Calculated properties

We ran LDA (VWN) on NiPd<sub>2</sub> (space group I4/mmm) (+3% axial strain in the [001] direction) and found that its total magnetic moment per atom is 0.44 μ_B/atom. When VZnCaO<sub>4</sub> (space group Imma) is calculated with DFT-LDA, the total magnetic moment per atom is 0.14 μ_B/atom. When BaMnAs (space group P4/nmm) is calculated with vdW-DF-C09, the total magnetic moment per atom is 0.63 μ_B/atom. We ran optB86b-vdW on RuSF (space group P3m1) and found that its total magnetic moment per atom is 0.16 μ_B/atom. When MnCu<sub>2</sub>SiSe<sub>2</sub>Te<sub>2</sub> (space group Fmm2) is calculated with PBEsol+SOC, the total magnetic moment per atom is 0.62 μ_B/atom. When Gd3GaC (space group Pm-3m) is calculated with HSE03, the total magnetic moment per atom is 4.24 μ_B/atom. When YNiRh (space group P-6m2) (on the lattice of YNiCu) is calculated with HISS, the total magnetic moment per atom is 0.02 μ_B/atom. When TiMnTe4 (space group P-3m1) (at 1.5 GPa) is calculated with rev-vdW-DF2, the total magnetic moment per atom is 0.45 μ_B/atom. We ran HSE on SnCoCl<sub>5</sub>F (space group P1) (at 2 gigapascals) and found that its total magnetic moment per atom is 0.38 μ_B/atom. We ran rVV10 on ReTiS<sub>3</sub>Se (space group P3m1) and found that its total magnetic moment per atom is 0.11 μ_B/atom. When CuAcF<sub>6</sub> (space group C2/m) (at 10 gigapascals) is calculated with r²SCAN+rVV10, the total magnetic moment per atom is 0.00 μ_B/atom. We ran HISS on MnCuYGe<sub>2</sub> (space group I-4m2) (+1.5% axial strain in the [110] direction) and found that its total magnetic moment per atom is 0.82 μ_B/atom. We ran GGA-PBEsol on Y2CrN (space group R-3m) (+3% biaxial strain in the (0001) plane) and found that its total magnetic moment per atom is 0.82 μ_B/atom. When InCo<sub>2</sub>Hf (space group Immm) is calculated with GGA-PBEsol, the total magnetic moment per atom is 0.26 μ_B/atom. When AuFe<sub>4</sub>Nb (space group F-43m) (constrained to the ZrFe<sub>4</sub>Au lattice) is calculated with HSE, the total magnetic moment per atom is 1.67 μ_B/atom. We ran HSE on SnNi<sub>2</sub>Gd<sub>2</sub> (space group Immm) and found that its total magnetic moment per atom is 2.87 μ_B/atom. When Ba2LaRuO6 (space group R-3) (+1% uniaxial strain along [11-20]) is calculated with mTASK (remark: not the ground state), the total magnetic moment per atom is 0.30 μ_B/atom. We ran r²SCAN on MnPt (space group Pm-3m) (constrained to the NiMn lattice) and found that its total magnetic moment per atom is 2.25 μ_B/atom. We ran GGA-PBEsol on CrAu2 (space group P63/mmc) (remark: not the ground state) and found that its total magnetic moment per atom is 1.25 μ_B/atom. When CuCrSe<sub>4</sub> (space group P2/m) (constrained to the CrAuSe<sub>4</sub> lattice) is calculated with GGA-PBEsol, the total magnetic moment per atom is 0.00 μ_B/atom. We ran HSE on NiAuFe (space group I4mm) and found that its total magnetic moment per atom is 1.37 μ_B/atom. When CrNb<sub>3</sub>C<sub>4</sub> (space group Pm-3m) (-1% equibiaxial strain in (001)) is calculated with LDA (VWN), the total magnetic moment per atom is 0.24 μ_B/atom. We ran HSE on ZrFe2Ga (space group Fm-3m) and found that its total magnetic moment per atom is 1.30 μ_B/atom. When LaNiO2 (space group P4/mmm) (-2% biaxial strain in the (100) plane) is calculated with HSE, the total magnetic moment per atom is 0.24 μ_B/atom. When CoBaSO (space group P2<sub>1</sub>/m) is calculated with r²SCAN+rVV10, the total magnetic moment per atom is 0.00 μ_B/atom. We ran HSE06+D3(BJ) on WVS₃Se (space group P3m1) (+1.5% biaxial strain in the (0001) plane) and found that its total magnetic moment per atom is 0.17 μ_B/atom. When Bi<sub>2</sub>CuRuO<sub>6</sub> (space group R3) (at 4 gigapascals) is calculated with GGA-PBEsol (remark: not the ground state), the total magnetic moment per atom is 0.24 μ_B/atom. When RuCaSr<sub>2</sub>O<sub>6</sub> (space group I4/m) is calculated with r²SCAN, the total magnetic moment per atom is 0.20 μ_B/atom. When Fe3Ge (space group Pm-3m) is calculated with PBEsol+SOC, the total magnetic moment per atom is 1.56 μ_B/atom. In experiments on Fe3Ge (Pm-3m), the net moment is 1.65 μB/atom (by magnetisation measurements). We ran r²SCAN on SnMnCu<sub>2</sub>SSe<sub>3</sub> (space group Cm) and found that its total magnetic moment per atom is 0.62 μ_B/atom. We ran revTPSS on YCoSi (space group P4/nmm) and found that its total magnetic moment per atom is 0.04 μ_B/atom. When Au<sub>2</sub>AgMnS<sub>4</sub> (space group I-42m) is calculated with GGA-PBEsol, the total magnetic moment per atom is 0.25 μ_B/atom.